First-principles data

At the DFT (PBEsol) level, Al2InRe in I4/mmm (remark: without LO-TO splitting) shows a highest optical phonon frequency at Γ of 311 cm-1.

As measured, S2Sn (P-3m1) has a highest zone-centre phonon of 339 cm⁻¹ (single crystal, room-temperature far-infrared reflectivity). At the rVV10 level, S2Sn in R-3m (remark: without LO-TO splitting) shows a highest optical phonon frequency at Γ of 316 cm-1.